Computed values

crystal	symmetry	system	functional	remark	result	observed
ordered Ga0.75Al0.25As	Pm	-	DFT-PBEsol	-	volume 23.0 Å³ per atom	-
NaLaTi2O6	Pmm2	at 5 GPa	DFT-PBE	-	calculated band gap 2.13 eV	-
AlNbO4	P-4m2	-	LAK	doubtful	reciprocal of the direction-averaged inverse hole effective mass 1.112 m0	-
ordered InP0.5As0.5	P-4m2	-	GFN1-xTB (tight binding)	without LO-TO splitting	highest optical phonon frequency at Γ 337 cm-1	-
CuSe	F-43m	-	SCAN	-	D(E) averaged from about 0.2 eV below to about 0.2 eV above E_F 0.792 states/eV per atom; average Fermi velocity 5.373 10⁵ m/s	-
SrCaPI	Pmm2	-	DFT-PBEsol	doubtful	static dielectric constant κ 9.6	-
FePtPdNi	Pmmm	-	DFT-PBEsol	-	enthalpy of formation -0.13 eV/atom	-
ZrMn2 Laves phase	-	uniaxial strain ∥ [11-20]: +1.5%	DFT-PBEsol	-	length of lattice vector a 4.841 angstrom; lattice parameter c 8.075 angstrom; density 8.054 g/cm3; average nearest-neighbor distance 2.538 angstrom; smallest first-neighbour distance of manganese 2.376 angstrom; distance from Mn to its farthest first-shell neighbor 2.506 angstrom	unstrained ZrMn2 (hexagonal, P63/mmc): a = 5.039, c = 8.24 Å
ordered Sn0.125Si0.375Ge0.5	P-4m2	-	PET-MAD-S 1.6 (machine-learned potential)	-	volume 23.1 Å³ per atom	-
AgBiSe2	P3m1	at the lattice parameters of AuBiSe2	PBE+D3	-	calculated band gap 0.00 eV	unstrained AgBiSe2 (P-3m1): band gap 0.6 eV (at an unstated temperature)
AlN	Fm-3m	-	r2SCAN0	-	calculated smallest direct gap 8.472 eV	AlN (F-43m): smallest direct gap 5.93 eV (film, spectroscopic ellipsometry)
Ti2Si3C5	P3m1	uniaxial strain ∥ [0001]: -1%	DFT-r2SCAN	doubtful: it includes the strain energy of another functional's geometry	E_strained − E_unstrained 1.974 meV atom⁻¹	-
La2ScFeO6	P4/mmm	at a pressure of 9 GPa	TPSS	-	magnetization M 0.21 μB per atom	-
w-BN	P63mc	+3% uniaxial strain along [0001], other dimensions held	GW (G0W0 from PBE)	-	calculated band gap 6.68 eV	unstrained BN (hexagonal (α-BN), P63/mmc): band gap 6.0 eV (approximate)
AlBN2	P3m1	(0001) plane strained biaxially by -1%	DFT (LDA)	-	calculated band gap 3.93 eV	-
CaCo2O4	C2/c	-	DFT-PBE	not the ground state	volume 11.1 Å³ per atom	-
Ag2Ni3Sn2	Cm	-4.5% biaxial strain in the (010) plane	DFT-PBE	-	D(E) averaged from about 0.2 eV below to about 0.2 eV above E_F 0.574 states/eV per atom	-
ZrNI	-	freestanding sheet	PW91	-	electron affinity χ 4.39 eV	-
GaBP2	R3m	-4.5% biaxial strain in the (0001) plane	LAK	-	E_strained − E_unstrained 57.09 meV atom⁻¹; average of the two in-plane principal stresses (tension taken as positive) -13.47 GPa	-
wurtzite GaN	P63mc	-	DFT-PBEsol	-	enthalpy of formation -0.63 eV/atom	formation enthalpy -37.7 kcal/mol (N2 equilibrium pressure)
GeBi3SbTe7	P3m1	(0001) plane strained biaxially by +1.2%	rev-vdW-DF2	-	volume 33.3 Å³ per atom	-
Hf3SnO8	C2/c	-	SevenNet-l3i5 (machine-learned potential)	-	volume 11.5 Å³ per atom	-
Co3Ni5B4	Amm2	-	DFT-PBEsol	-	magnetization M 0.15 μB per atom	-
ordered AlSe0.5S0.5	P-6m2	-	PET-OMat-S+D3(BJ) (machine-learned potential)	without LO-TO splitting	highest optical phonon frequency at Γ 470 cm-1	-